DFT results

B1WC gives SiSn [P$\bar{6}$m2, no. 187] a calculated band gap of 0.82 eV.
TASK predicts that SbTaO4 [Pnc2] has a calculated band gap of 3.76 eV. As measured, SbTaO4 (phase not stated) has a band gap of 3.7 eV (powder).
MS1 predicts that GaLiPdBa [R3m, no. 160] has a calculated band gap of 0.00 eV.
hybrid DFT (HSE06) gives In$_2$AgNb [P4/mmm, no. 123] a calculated band gap of 0.00 eV.
hybrid DFT (HSE06) predicts that GeSi$_7$ [Cm, no. 8] (-2.4% equibiaxial strain in (001), other strain components zero) has a calculated band gap of 0.87 eV.
rVV10 predicts that In$_3$Rh$_2$Zr$_3$ [P$\bar{6}$2m, no. 189] has a calculated band gap of 0.00 eV.
HISS predicts that La$_3$Sb$_2$S [P$\bar{3}$m1, no. 164] has a calculated band gap of 0.00 eV.
hybrid DFT (HSE06) gives Na2MgGeSe4 [I-4] (at 1 GPa) a calculated band gap of 3.02 eV.
hybrid DFT (HSE06) predicts that Al$_2$SrO$_4$ [Fd$\bar{3}$m, no. 227] has a calculated band gap of 4.96 eV. In the lab, Al2SrO4 (P21) shows an optical gap of 6.5 eV (onset of fundamental absorption in VUV spectra).
DD-RSH-CAM predicts that Bi₄SOSe₂Cl₄ [Cm, #8] (+1.5% [001] uniaxial strain) has a calculated band gap of 2.34 eV.
hybrid DFT (HSE06) predicts that YSbO2F2 [P-4m2] has a calculated band gap of 1.98 eV.
vdW-DF-cx predicts that Mg$_4$PbSeTe$_4$ [I4/mmm, no. 139] has a calculated band gap of 0.56 eV.
optB88-vdW gives ScIn2AlN4 [C2/m] a calculated band gap of 1.58 eV.
DFT (LDA) gives Sn$_2$SrN$_2$ [R$\bar{3}$m, no. 166] (using the CaSn$_2$N$_2$ cell parameters) a calculated band gap of 0.57 eV.
DFT (PBEsol) gives PbSn2S2Se [Cmc21] a calculated band gap of 0.32 eV.
hybrid DFT (HSE06) gives Bi$_2$CdCaK$_2$ [P$\bar{4}$m2, no. 115] a calculated band gap of 0.66 eV.
hybrid DFT (HSE06) predicts that TaNbPt8 [P4/m] has a calculated band gap of 0.00 eV.
DFT (r2SCAN) gives RbTl$_3$S$_2$ [P$\bar{4}$m2, no. 115] (under 0.5 GPa) a calculated band gap of 0.00 eV.
r2SCANh predicts that NaCaCO3F [P-6m2] has a calculated band gap of 5.38 eV.
DFT (LDA) predicts that TaHf$_2$YO$_8$ [I$\bar{4}$m2, no. 119] (using the YGe$_2$TaO$_8$ cell parameters) has a calculated band gap of 3.39 eV.
hybrid DFT (HSE06) gives Bi$_2$GaIn [Pmm2, no. 25] (using the InGaSb$_2$ cell parameters) a calculated band gap of 0.00 eV.
optB88-vdW predicts that Si2CSn [Fmm2] (+3.6% biaxial strain in the (001) plane, other dimensions held) has a calculated band gap of 0.00 eV.
HISS+SOC gives VMo7 [P4/mmm] a calculated band gap of 0.00 eV.
hybrid DFT (HSE06) predicts that InAlCd$_4$Sr$_2$Si$_2$ [C2, no. 5] (under 0.5 GPa) has a calculated band gap of 0.00 eV.
r2SCAN+SOC gives Pb$_2$CGe [P$\bar{4}$m2, no. 115] a calculated band gap of 0.00 eV.
QSGW gives RuLiF$_6$ [P312, no. 149] (+3% (11$\bar{2}$0) biaxial strain) a calculated band gap of 6.81 eV.
DFT (PBEsol) predicts that MnPrSi [P4/nmm, no. 129] (using the PrRhSi cell parameters) has a calculated band gap of 0.00 eV.
hybrid DFT (HSE06) predicts that W$_2$SiGe$_3$ [Amm2, no. 38] has a calculated band gap of 0.00 eV.
rSCAN predicts that KAu [Fm-3m] has a calculated band gap of 2.62 eV.
hybrid DFT (HSE06) gives ZnBeTe$_2$ [I$\bar{4}$2d, no. 122] a calculated band gap of 2.78 eV.
hybrid DFT (HSE06) predicts that Ti2Pd2Ni2InAl [P-4m2] (on the lattice of Ti2Pd2Au2InAl) has a calculated band gap of 0.00 eV.
B1WC predicts that GaNiTa [F$\bar{4}$3m, no. 216] has a calculated band gap of 0.74 eV.